GeHfO₃ in Pm3̄m was studied in vdW-DF-cx, where its Poisson's ratio (Voigt–Reuss–Hill average) equals 0.306, its longitudinal sound speed in the polycrystalline material equals 6.229 km/s, its transverse acoustic velocity vT in polycrystalline form equals 3.292 km/s and its θD from the mean sound velocity equals 461.0 K.
When ZnTe (F-43m) is measured, the Poisson's ratio is 0.3, the longitudinal speed of sound is 3.8 km/s (298 K) and the Debye temperature is 225 K (from low-temperature elastic constants, on a single crystal). Within LDA, ZnTe in F-43m is found to have a Poisson's ratio (Voigt–Reuss–Hill average) of 0.294, a longitudinal sound speed in the polycrystalline material of 3.928 km/s, a transverse acoustic velocity vT in polycrystalline form of 2.120 km/s and a θD from the mean sound velocity of 233.9 K.
Within PBE, antiperovskite Yb3SnO in Pm-3m is found to have a Poisson's ratio (Voigt–Reuss–Hill average) of 0.166, a longitudinal sound speed in the polycrystalline material of 3.640 km/s, a transverse acoustic velocity vT in polycrystalline form of 2.305 km/s and a θD from the mean sound velocity of 271.6 K.
PbSiO₃ in Pm3̄m was studied in PBE, where its Poisson's ratio (Voigt–Reuss–Hill average) equals 0.256, its longitudinal sound speed in the polycrystalline material equals 6.292 km/s, its transverse acoustic velocity vT in polycrystalline form equals 3.601 km/s and its θD from the mean sound velocity equals 543.6 K.